According to HSEsol, ordered Ge0.75Si0.25 (Cm, No. 8) has a theoretical largest gap near E_F of 0.828 eV and a theoretical E_gap (HOMO-LUMO) of 0.828 eV.
According to HSEsol, MgCdZnO3 (P1) has a theoretical largest gap near E_F of 2.239 eV and a theoretical E_gap (HOMO-LUMO) of 2.239 eV.
At the PBE level, a neutral In-on-Sc antisite (site 1 of 2) in YSc2InN4 (P2/m) (32-atom cell) shows a theoretical largest gap near E_F of 0.901 eV and a theoretical E_gap (HOMO-LUMO) of 0.901 eV.
At the B3LYP level, MgCr2O4 (Fd-3m) (remark: not the ground state) shows a theoretical largest gap near E_F of 4.098 eV, a theoretical E_gap (HOMO-LUMO) of 4.098 eV and a largest on-site spin moment of 2.886 μB. In experiments on it, the ordered moment is 2.63 μB (for Cr, 4.2 K). In experiments on MgCr2O4 (Fd-3m), the band gap is 3.47 eV (nanostructure, UV-vis absorbance).
At the r²SCAN+D3(BJ) level, GaAlO3 (R3c, No. 161) shows a theoretical largest gap near E_F of 4.684 eV and a theoretical E_gap (HOMO-LUMO) of 4.684 eV. Experimentally, GaAlO3 (alloy, R-3c) has a band gap of 6.45 eV (film, XPS energy-loss onset).
At the PBE level, a neutral V_O center (site 2 of 4) in YScSi2O7 (C2, No. 5) (simulation box of 33 atoms) shows a theoretical largest gap near E_F of 2.829 eV and a theoretical E_gap (HOMO-LUMO) of 2.829 eV.
At the LDA level, Ga3AlAs4 (Pmm2) shows a theoretical largest gap near E_F of 0.785 eV and a theoretical E_gap (HOMO-LUMO) of 0.785 eV. Experiment gives Ga0.75Al0.25As (alloy, F-43m) a band gap of 1.81 eV (film, 300 K, direct, reflectivity).
According to PBE, a neutral V_As center in ordered AlAs0.5P0.5 (P-4m2, No. 115) (simulation box of 32 atoms) has a theoretical largest gap near E_F of 0.356 eV and a theoretical E_gap (HOMO-LUMO) of 0.000 eV.
According to LDA, a neutral V_Zr center (next to 2 S and 4 Se) in ordered ZrS0.5Se1.5 (Cm, No. 8) (simulation box of 36 atoms) (remark: doubtful: the cell, or its vacuum, may be too small for this result) has a theoretical largest gap near E_F of 0.614 eV and a theoretical E_gap (HOMO-LUMO) of 0.000 eV.
According to HSE06@PBE, a neutral C vacancy in NaH2AlCO5 (Imma) (40-atom cell) has a theoretical largest gap near E_F of 5.793 eV and a theoretical E_gap (HOMO-LUMO) of 5.793 eV.
At the HSE06 level, ordered W0.5Mo0.5Se2 (P-1, No. 2) shows a theoretical largest gap near E_F of 1.325 eV and a theoretical E_gap (HOMO-LUMO) of 1.325 eV. As measured, W0.5Mo0.5Se2 (monolayer, P63/mmc) has an optical gap of 1.63 eV (monolayer, 12 K, photoluminescence).
At the PBE0@PBE level, an Al_Ga center in ordered In1.5Ga0.5O3 (R3, No. 146) (1/4 substitution) shows a theoretical largest gap near E_F of 3.414 eV and a theoretical E_gap (HOMO-LUMO) of 3.414 eV.